DFT results

## hexagonal lanthanum platinum palladium phosphide La2PtPdP2 (P-6m2), +2% biaxial strain in the (0001) plane
HSE06 hybrid DFT results
volume: 21.4 Å³ per atom

## Pb4MgSe5 (R-3m)
r2SCAN meta-GGA results
E_form: -0.81 eV/atom

## cubic titanium zinc carbide Ti3ZnC (Pm-3m)
r2SCAN meta-GGA results
density of states N(E) averaged over approximately EF ± 0.2 eV: 0.590 states/eV per atom
direction-averaged ωp: 3.477 eV
orientation-averaged ρλ product: 13.85 10⁻¹⁶ Ω m²

## triclinic Mg3Hf4Zr2 intermetallic (P-1)
PET-MAD-S 1.6 (machine-learned potential) results
remark: without LO-TO splitting
highest Γ-point phonon frequency: 227 1/cm

## orthorhombic calcium lead telluride Ca2PbTe3 (Immm)
HSE06 hybrid DFT results
volumetric mass density: 5.560 g/cc
nearest-neighbor distance averaged over all atoms: 3.202 Å
average distance between Pb and its 6 nearest neighbours: 3.243 Å

## M-YTaO4 (C2/c), +2% uniaxial strain along [100]
HSE06 hybrid DFT results
volume: 12.3 Å³ per atom
expt.: unstrained YTaO4 (P2/c): volume = 12.21 Å³/atom (diffraction)

## monoclinic cesium calcium cadmium selenide Cs2CaCd2Se4 (C2/m), -1% biaxial strain in the (010) plane
r2SCAN meta-GGA results
cell length a: 16.40 Å
b: 4.412 Å
c-axis lattice parameter: 8.372 Å
volumetric mass density: 4.879 g/cc
nearest-neighbor distance averaged over all atoms: 2.896 Å
minimum first-shell distance around Cd: 2.577 Å

## rhombohedral lead bismuth niobium oxide Pb2BiNbO6 (R3)
rVV10 results
elastic stiffness c13: 58.83 GPa
elastic stiffness c33: 66.39 GPa
elastic stiffness c44: 21.20 GPa
Poisson's ratio (Hill): 0.390

## monoclinic RbKTl2BrCl3 (Pm)
PET-OMAD-S (machine-learned potential) results
volume: 33.3 Å³ per atom

## triclinic Au6ZnCu2 intermetallic (P-1)
PET-MAD-S 1.6 (machine-learned potential) results
Debye temperature from elastic wave velocities: 174.1 K

## monoclinic Ti2CuPdAl2 intermetallic (C2/m), on the lattice of Zr2CuPdAl2
DFT (PBEsol) results
magnetic moment per atom: 0.37 μB/atom

## Mg2Rh2Ge (C2/m)
WC results
density of states N(E) averaged over approximately EF ± 0.4 eV: 0.422 states/eV per atom

## tetragonal ordered In0.2Ga0.8N (I-4)
DFT (PBEsol) results
polycrystalline shear wave velocity: 3.798 km s⁻¹
Debye temperature from elastic wave velocities: 548.6 K

## tetragonal MgZr2Rh3 intermetallic (P4/mmm)
OFR2 results
density of states N(E) averaged over approximately EF ± 0.2 eV: 0.581 states/eV per atom

## RuPtO4 (Cmmm)
HISS results
volume: 10.3 Å³ per atom

## monoclinic hafnium zirconium tantalum nitride HfZrTaN3 (C2/c)
AM05 results
volume: 11.2 Å³ per atom